## Rb2PbF6 (P-3m1)
HSE06 results
calculated energy gap: 5.66 eV

## Y6WO12 (R-3)
HSE06 results
calculated energy gap: 4.56 eV

## Rb3Ca2Cl7 (I4/mmm)
r²SCAN+rVV10 results
calculated energy gap: 5.60 eV

## MgCoN (P-6m2)
r2SCAN results
calculated energy gap: 0.38 eV

## Ti3Ru2CuSb3 (Imm2)
HSE06 results
calculated energy gap: 0.96 eV

## Cs2GeSbAs (C2/m)
DD-r²SCANH with spin-orbit coupling results
calculated energy gap: 1.56 eV

## Li2SiF6 (P-3m1)
r2SCAN results
calculated energy gap: 7.79 eV

## InHfCl4F (C2/m)
HSE06 results
calculated energy gap: 3.53 eV

## Cu3Ga3SiSe8 (P-4)
DD-r²SCANH with spin-orbit coupling results
calculated energy gap: 1.95 eV

## Sr3Cd3Sb4 (I-43d)
HSE06 results
calculated energy gap: 1.02 eV

## Ba2BiPtO6 (Fm-3m)
PBEsol results
calculated energy gap: 0.00 eV

## GeI2 (Pnma)
DD-r²SCANH with spin-orbit coupling results
calculated energy gap: 2.46 eV
experiment: GeI2 (P-3m1): band gap 2.59 eV (optical measurement)

## CaMgSi (F-43m)
HSE06 results
calculated energy gap: 1.08 eV
experiment: CaMgSi (Pnma): band gap 0.26 eV (photoemission)

## InNbF6 (R-3)
G0W0 with spin-orbit coupling results
calculated energy gap: 5.56 eV

## ThN6 (P63/m)
r2SCAN results
calculated energy gap: 0.00 eV

## MgTa2O3N2 (Cmcm)
HSE06 results
calculated energy gap: 3.15 eV